Computed values

formula	space group	system	method	remark	result	expt.
Ta2O5	C2/m	holes	HSE06 with spin–orbit coupling	-	Seebeck coefficient at 600 K and a carrier concentration of 1e+18 cm⁻³ 746 μV K⁻¹; Seebeck coefficient at 600 K and a carrier concentration of 1e+19 cm⁻³ 548 μV K⁻¹; Seebeck coefficient at 600 K and a carrier concentration of 1e+20 cm⁻³ 351 μV K⁻¹; Seebeck coefficient at 600 K and a carrier concentration of 1e+21 cm⁻³ 167 μV K⁻¹	-
MnSiF₆	#148	-	r2SCAN+U	without LO-TO splitting	top zone-centre optical mode 707 cm⁻¹	-
melilite-type MgBa₂Ge₂O₇	-	-	r²SCAN	-	largest ωLO among the polar modes 853 cm⁻¹	-
ScSiSe₃	#148	T/K = 600	r2SCAN+rVV10	-	median group velocity of heat-carrying phonons along the direction of lowest thermal conductivity 1.5 km s⁻¹; median τ of heat-carrying phonons along the direction of lowest κ 26 ps	-
ordered ZnTe₀.₁₂₅Se₀.₈₇₅	#216	T/K = 300	r²SCAN	-	median mean free path (MFP) of heat-conducting phonons 160 nm; median speed of heat-carrying phonons 2.1 km s⁻¹; median τph (heat carriers) 62 ps	-
AlTi₈C₄	#87	-	r²SCAN	-	formation energy per atom -0.7 eV per atom	-
In₂FeTeSe₃	#1	-	r2SCAN+rVV10 and PBEsol+U	signs depend on the cell's orientation	piezoelectric tensor component e31 -0.02 C/m2; piezoelectric tensor component e32 0.02 C/m2; piezoelectric tensor component e33 0.01 C/m2; piezoelectric tensor component e34 -0.02 C/m2; piezoelectric tensor component e35 -0.03 C/m2; piezoelectric tensor component e36 0.19 C/m2	-
Ba₂BO₃Br	#164	-	r²SCAN	-	average phonon frequency of the Ba atoms 102 cm⁻¹; average phonon frequency of the B atoms 875 cm⁻¹; average phonon frequency of the O atoms 431 cm⁻¹; average phonon frequency of the Br atoms 87 cm⁻¹	-
NH₄MnAs₃S₆	#146	-	r²SCAN	-	phonon free energy Fph(50 K) 115 meV/atom; phonon free energy Fph(100 K) 111 meV/atom; phonon free energy Fph(200 K) 96 meV/atom; phonon free energy Fph(298 K) 73 meV/atom; phonon free energy Fph(600 K) -31 meV/atom; phonon free energy Fph(1000 K) -219 meV/atom	-
Zn₂Ge₂AsP₃	#5	n-type conduction	HSE06 with spin–orbit coupling	-	peak thermoelectric power factor per relaxation time at 300 K for a thermopower magnitude of 100 μV/K or more 19 ×10¹⁰ W/(m K² s)	-
Cr₄MnZnSe₈	#216	-	r²SCAN	-	distance between the nearest zinc and selenium atoms 2.47 Å; distance between the nearest manganese and selenium atoms 2.49 Å; distance between the nearest chromium and selenium atoms 2.54 Å	-
Hf5Si3	P63/mcm	-	r²SCAN	-	mean CLTE (100 K) 4.6 10⁻⁶/K; mean CLTE (200 K) 6.6 10⁻⁶/K; mean CLTE (300 K) 7.2 10⁻⁶/K; mean CLTE (400 K) 7.5 10⁻⁶/K; mean CLTE (500 K) 7.6 10⁻⁶/K; mean CLTE (700 K) 7.8 10⁻⁶/K	-
Ge₄SiS₆	#9	mobile holes (h⁺)	r2SCAN with spin–orbit coupling	-	highest power factor normalised by the relaxation time at 300 K 7.0 ×10¹⁰ W/(m K² s); highest power factor normalised by the relaxation time at 600 K 11 ×10¹⁰ W/(m K² s); highest power factor normalised by the relaxation time at 900 K 14 ×10¹⁰ W/(m K² s)	-
Ca₂NH	#227	-	r²SCAN	-	avg. on-site spring constant k of Ca 123 N/m; avg. on-site spring constant k of N 132 N/m; avg. on-site spring constant k of H 27 N/m	-
Pd₃NiZrHf₂As₄	#6	mobile holes (h⁺)	r2SCAN with spin–orbit coupling	The undoped crystal's own electrons and holes change the coefficient by 10 μV/K or more up to 10²⁰ per cm³ at 300 K, up to 10²¹ at 600 K and up to 10²¹ at 900 K, and the second set's often at heavier doping and lower temperature too. Those values, of which some even have their sign reversed, hang on the overlap, and on giving electrons and holes the same relaxation time. r2SCAN can close a real gap. HSE06 gives these bands no gap	Seebeck coefficient at 600 K and a carrier concentration of 1e+18 cm⁻³ 3 μV K⁻¹; Seebeck coefficient at 600 K and a carrier concentration of 1e+19 cm⁻³ 3 μV K⁻¹; Seebeck coefficient at 600 K and a carrier concentration of 1e+20 cm⁻³ 10 μV K⁻¹; Seebeck coefficient at 600 K and a carrier concentration of 1e+21 cm⁻³ 41 μV K⁻¹	-
HfSe₃	#11	n-type conduction	PBEsol on HSE06 bands with spin–orbit coupling	-	total density-of-states effective mass at 300 K 1.4 m0; effective DOS at 300 K 4.3 ×10¹⁹ per cm³; calculated Seebeck coefficient S at 300 K and 1 × 10¹⁸ cm⁻³ -520 μV K⁻¹; modeled maximum power factor at 300 K 11 μW/(cm K²); ion-clamped dielectric constant 9.40; static dielectric constant ε0 13.2	-
Ni₂BiBP₂O₁₀	#11	T/K = 600	r2SCAN+U	-	phonon thermal conductivity along the a axis 2.0 W m⁻¹ K⁻¹; κ_lat (b axis) 1.6 W m⁻¹ K⁻¹; c-axis phonon thermal conductivity kph 2.0 W m⁻¹ K⁻¹	-
SrLaMgRuO6	Pc	-	r2SCAN and HSE06	-	elastic constant C44 85.9 GPa; elastic constant C55 85.4 GPa; elastic constant C66 76.4 GPa; elastic constant C15 -5.2 GPa; elastic constant C25 -1.4 GPa; elastic constant C35 2.0 GPa	-
CaSr₂AsN	#74	n-type conduction	HSE06 with spin–orbit coupling	-	Seebeck coefficient at 900 K and a carrier concentration of 1e+18 cm⁻³ -470 μV K⁻¹; Seebeck coefficient at 900 K and a carrier concentration of 1e+19 cm⁻³ -278 μV K⁻¹; Seebeck coefficient at 900 K and a carrier concentration of 1e+20 cm⁻³ -125 μV K⁻¹	-
Mo₂Er₂C₃	#12	-	r²SCAN	-	volume per atom 14 Å³/atom	volume 14.35 Å³/atom (diffraction)
W₂BiKO₈	#15	T/K = 600	r²SCAN	-	frequency at 50% cumulative lattice thermal conductivity 81 cm⁻¹; frequency at 90% cumulative lattice thermal conductivity 712 cm⁻¹	-
TeSe₂	#166	mobile holes (h⁺)	HSE06 with spin–orbit coupling	-	Seebeck coefficient at 300 K and a carrier concentration of 1e+18 cm⁻³ 575 μV K⁻¹; Seebeck coefficient at 300 K and a carrier concentration of 1e+19 cm⁻³ 380 μV K⁻¹; Seebeck coefficient at 300 K and a carrier concentration of 1e+20 cm⁻³ 185 μV K⁻¹; Seebeck coefficient at 300 K and a carrier concentration of 1e+21 cm⁻³ 40 μV K⁻¹	-
chalcopyrite ZnGeAs₂	-	-	r²SCAN	-	average phonon frequency of the Zn atoms 152 cm⁻¹; average phonon frequency of the Ge atoms 191 cm⁻¹; average phonon frequency of the As atoms 182 cm⁻¹	-
GaAgLa₂S₅	#36	-	r2SCAN with spin–orbit coupling	The undoped crystal's own electrons and holes change the coefficient by 10 μV/K or more up to 10¹⁸ per cm³ at 900 K, and the second set's often at heavier doping and lower temperature too. Those values hang on the gap, and on giving electrons and holes the same relaxation time. r2SCAN usually makes a gap too narrow. HSE06 gives these bands a gap of 2.11 eV	Sa (undoped, 900 K) -826 μV K⁻¹; undoped thermopower at 900 K with ∇T along b 760 μV K⁻¹; Seebeck coefficient Sc of the undoped material at 900 K -447 μV K⁻¹	-